DFT results

cubic GaMo₄S₈ | optB88-vdW | V/N: 18.2 Å³/atom; vs measured: volume = 17.77 Å³/atom (diffraction)
As₂Cd₄I₃ (Pa3̄) | PBE+D3 | V/N: 30.6 Å³/atom; vs measured: volume = 30.46 Å³/atom (diffraction)
Ca3Cr2Si3O12 (Ia-3d) | HSEsol | K_0: 169 GPa; vs measured: bulk modulus = 162 GPa (uvarovite, powder, isothermal, static compression)
AlOCl (Pmmn) | HSEsol | theoretical E_g (direct): 7.56 eV
CsSbSe₂ (P2₁/c) | PBE0 | unit-cell edge length a: 7.970 Å | b: 10.379 Å | lattice constant c: 7.402 Å | angle between the a and c axes: 101.49 degrees
perovskite NdO₃Sc | r2SCAN+D4 | V/N: 12.9 Å³/atom; vs measured: volume = 12.91 Å³/atom (diffraction)
ilmenite (FeO₃Ti) | LAK | K_0: 196 GPa; vs measured: bulk modulus = 170 GPa (ilmenite, refined with K' = 8)
Mn₃O₄ (I4₁/amd) | HSE06 hybrid DFT (remark: the highest polar mode's) | TO phonon frequency at Γ: 610 1/cm
AsK₃Se₁₁Ta₂ (Cc), on the r2SCAN+rVV10 structure | r2SCANh | theoretical energy band gap: 1.98 eV
Al₁₄Ca₁₂O₃₃ (I4̄) | r2SCAN0 | heat of formation: -3.34 eV atom⁻¹; vs measured: Al14Ca12O33 (I-43d): formation enthalpy = -19414 kJ/mol, or -3.4104 eV/atom (298 K)
InKS₂ (C2/c) | BLYP | unit-cell edge length a: 11.456 Å | b: 11.435 Å | lattice constant c: 15.512 Å | angle between the a and c axes: 100.71 degrees
CRe₂ (P6₃/mmc) | r2SCAN0 | unit-cell edge length a: 2.829 Å | lattice constant c: 9.758 Å; vs measured: a = 2.842, c = 9.858 Å (powder XRD)
cubic double perovskite Ba₂O₆WZn, on the r2SCAN structure | QSGW | theoretical E_g (direct): 5.88 eV
Ni₂OTi₄ (Fd3̄m) | BEEF-vdW | spin moment at the Ti site: 0.17 μB | spin moment at the Ni site: 0.09 μB
pyrope (Al₂Mg₃O₁₂Si₃) | SCAN (remark: without LO-TO splitting) | highest optical phonon frequency at Γ: 1073 1/cm
stephanite (Ag₅S₄Sb) | PBE0 | theoretical E_g (direct): 2.25 eV; vs measured: band gap = 1.62 eV (stephanite, powder, diffuse reflectance spectroscopy)
Pt | vdW-DF-cx | G_iso: 60.9 GPa | Young's modulus of a randomly oriented polycrystal: 170 GPa | isotropic Poisson's ratio: 0.399 | elastic constant C11: 346 GPa | elastic constant C12: 250 GPa | elastic constant C13: 250 GPa; vs measured: shear modulus = 63 GPa, Young's modulus = 173 GPa (293 K, 99.9% Pt), Poisson's ratio = 0.377 (293 K), C11 = 347 GPa (cubic, single crystal, 298 K), C12 = 245.8 GPa (single crystal, 300 K, inelastic X-ray scattering)
Mo₃Ni₂O₈ (P6₃mc), on the r2SCAN+U structure | PBEsol with its own U and V | spin moment at the Ni site: 1.71 μB; vs measured: ordered moment = 1.1 μB (hexagonal, polar honeycomb M2Mo3O8 type, single crystal, for Ni, 2 K, single-crystal neutron diffraction)
matlockite-type BaClF (P4/nmm) | PBE+D3 | longitudinal sound velocity: 3.94 km/s | transverse speed of sound: 2.08 km/s | Debye temperature θ_D: 242 K
Cs2Hg3S4 (Ibam) | PBE0 | heat of formation: -0.70 eV atom⁻¹
paraelectric SbSI (Pnma) | r2SCAN+D3 | V/N: 30.2 Å³/atom; vs measured: volume = 29.49 Å³/atom (diffraction)
Cr2GeC MAX phase (P63/mmc) | r2SCAN meta-GGA | G_iso: 82.7 GPa | Young's modulus of a randomly oriented polycrystal: 192 GPa | isotropic Poisson's ratio: 0.162 | elastic constant C11: 209 GPa | elastic constant C12: 76.5 GPa | elastic constant C13: 25.5 GPa; vs measured: shear modulus = 80 GPa (ultrasound), Young's modulus = 208 GPa (211 MAX phase), Poisson's ratio = 0.29 (211 MAX phase)
Tl4CdI6 (P4/mnc), on the r2SCAN+rVV10 structure | DD-RSH-CAM with spin-orbit coupling | theoretical energy band gap: 2.60 eV; vs measured: band gap = 2.8 eV (direct)
Magnéli phase O₇Ti₄ | r2SCAN meta-GGA | V/N: 10.6 Å³/atom; vs measured: volume = 10.57 Å³/atom (diffraction)